| Crystal | Symmetry | Case | Method | Result | experiment |
|---|---|---|---|---|---|
| Cs2Li2O4Si | P-1 | - | r²SCAN, Reuss's bound at 300 K | Reuss bulk modulus at 300 K by r2SCAN 36.7 GPa | - |
| BiMgO3 | P21/c | - | DFT-HSE06 | theoretical band gap 2.4 eV | - |
| GeSiZr3 | Cmmm | (311) surface | DFT-r2SCAN | surface energy 1.9 J/m² | - |
| Bi4O4Se3 | Amm2 | - | DFT-r2SCAN | density 8.65 g/cm³; energy above competing phases 49 meV/atom; cohesive energy 3.46 eV/atom | - |
| GaGd3O | Pm-3m | - | DFT-HSE06 | free path beyond which half of the heat is carried at 300 K by the Boltzmann equation in HSE06 16.8 nm; share of the heat-carrying phonons' scattering that is by four-phonon collisions at 300 K by the Boltzmann equation in HSE06 11.8 % | - |
| FPSrZn | P4/nmm | - | DFT-r2SCAN | formation energy -2.1 eV per atom | - |
| Ca4HfN4 | P-1 | (111) surface | DFT-r2SCAN | surface energy 1.2 J/m² | - |
| 2H delafossite copper(I) aluminate | - | - | DFT-r2SCAN | magnetic moment 0.0 μB per atom | - |
| DyFe5B2 | Immm | (013) surface | DFT-r2SCAN | surface energy 2.4 J/m² | - |
| full-Heusler InNi2Sc | - | - | DFT-r2SCAN | density 7.65 g/cm³; energy above competing phases 7 meV/atom; cohesive energy 4.39 eV/atom; states at Fermi level 0.58 per eV per atom | - |
| Hf2NZn | Cmcm | - | r²SCAN+rVV10 | magnetic moment 0.0 μB per atom | - |
| NO3Zr8 | P2/m | (10-1) surface | DFT-r2SCAN | work function 3.4 eV | - |
| tetragonal strontium nickel molybdate | - | gap: HSE06, wavelength: 248, period: 100, width: 30, height: 180 | Meep, on r²SCAN+U with the gap of HSE06 | wire-grid extinction ratio at 248 nm 62.9 dB; wire-grid transmittance at 248 nm 34 % | - |
| BiInS3 | P21/m | - | AMSET without the carriers' screening of phonons (r²SCAN's bands fitted to HSE06's, with spin-orbit coupling) | share of polar phonons in the pure crystal's scattering of electrons at 900 K 97 %; ratio of the best axis's peak power factor with electrons at 900 K by AMSET to the worst axis's at that doping 16.0; peak power factor with electrons at 900 K by AMSET along the best axis 6.2 μW/(cm K²); conductivity with 10¹⁹ electrons per cm³ at 900 K by AMSET 13 S/cm; mobility with 10¹⁹ electrons per cm³ at 900 K by AMSET 8 cm²/(V s) | - |
| SrAgTeF | P4/nmm | - | r²SCAN+rVV10 | shear modulus 25 GPa; Young's modulus 64 GPa | - |
| Bi2HTi | R3m | - | DFT-r2SCAN | formation energy -0.2 eV per atom | - |
| Ga3Te4 | P-43m | - | r²SCAN+rVV10, for the best-conducting or the mean polarisation | energy of the lowest plasmon for the best-conducting or the mean polarisation 1.02 eV | - |
| Cd4SeTe3 | Pmm2 | - | DFT-r2SCAN | bulk modulus 43 GPa | - |
| Ag2Mo3O16Te3 | C2 | (100) surface | DFT-r2SCAN | ionization energy 6.8 eV | - |
| GaO4Ru | Cmmm | - | DFT-r2SCAN | largest atomic moment 1.51 μB; magnetisation 0.00 T; size of the spin polarisation at Fermi level 0.00 %; lead of parallel spins over the best other order -31 meV per magnetic atom | - |
| BaTeO4 | Pbcn | - | DFT-r2SCAN | density 5.30 g/cm³; energy above competing phases -44 meV/atom; cohesive energy 4.56 eV/atom | - |
| Ge4SSe3 | P-1 | temperature: 300, mass of: S, mass: 79.0 | Boltzmann equation in r²SCAN+D4, with S's mass set to 79 | mean lattice thermal conductivity at 300 K by the Boltzmann equation in r2SCAN, with one element's mass changed 4.09 W/(m K); lattice thermal conductivity in its best direction at 300 K by the Boltzmann equation in r2SCAN, with one element's mass changed 7.60 W/(m K); lattice thermal conductivity in its worst direction at 300 K by the Boltzmann equation in r2SCAN, with one element's mass changed 1.34 W/(m K); ratio of the best direction's lattice thermal conductivity to the worst's at 300 K by the Boltzmann equation in r2SCAN, with one element's mass changed 5.69; mean lattice thermal conductivity with one isotope of each element at 300 K by the Boltzmann equation in r2SCAN, with one element's mass changed 4.24 W/(m K); mean width of the phonons, as a share of their frequency, at 300 K by the Boltzmann equation in r2SCAN, with one element's mass changed 0.90 % | - |
| 12R-F6FeLiRb2 | - | - | r²SCAN+U | volume 14 Å³ per atom | volume 14.37 Å³/atom (diffraction) |
| FeIr4 | I4/m | - | DFT-r2SCAN | magnetic moment 0.0 μB per atom | - |